Formula & Space group & Case & Functional & Remark & Result & measured \\
\hline
manganese mononitride & I4/m & (110) surface, d$_{slab}$ = 15.8 Å & DFT-r2SCAN & - & average DOS within approximately ±0.2 eV of the Fermi level 0.681 states/eV per atom & - \\
Ti$_{3}$Au$_{3}$Zn$_{3}$Al$_{2}$Ga & P-1 & - & DFT-r2SCAN & - & average bond length from Al to its 12 closest atoms 2.804 Å & - \\
zinc aluminate spinel & Fd-3m & - & r2SCAN+rVV10 & - & calculated largest spacing between adjacent energy levels near the Fermi level 4.725 eV; calculated E$_{LUMO}$ − E$_{HOMO}$ 4.725 eV & - \\
CuZnBi & F-43m & (110) surface, d$_{slab}$ = 8.7 Å & PET-OMat-S (machine-learned potential) & - & E$_{surf}$ 0.35 J m⁻² & - \\
La$_{4}$SbS$_{3}$ & Pmmm & - & DFT-r2SCAN & - & average DOS within approximately ±0.4 eV of the Fermi level 0.517 states/eV per atom & - \\
RhAl$_{3}$ & P6$_{3}$/mmc & (0001) surface, d$_{slab}$ = 7.7 Å & DFT-r2SCAN & - & E$_{surf}$ 1.53 J m⁻² & - \\
ScW & P4/nmm & (001) surface, d$_{slab}$ = 7.5 Å & DFT-r2SCAN & - & average DOS within approximately ±0.2 eV of the Fermi level 0.778 states/eV per atom & - \\
chalcopyrite zinc germanium dinitride & - & - & MACE-MPA-0 (machine-learned potential) & without LO-TO splitting & highest-frequency Γ mode without LO–TO splitting 709 cm^-1 & ZnGeN2 (Pna21): highest zone-centre phonon 785.9 cm⁻¹ (single crystal, polarized micro-Raman) \\